How well do first-principles methods describe C6H16FeN2O6P2 (P-1)?

Volume
- measured: 9.87 Å³/atom (183 K, diffraction)
- calculated, r²SCAN+rVV10: 9.19 Å³/atom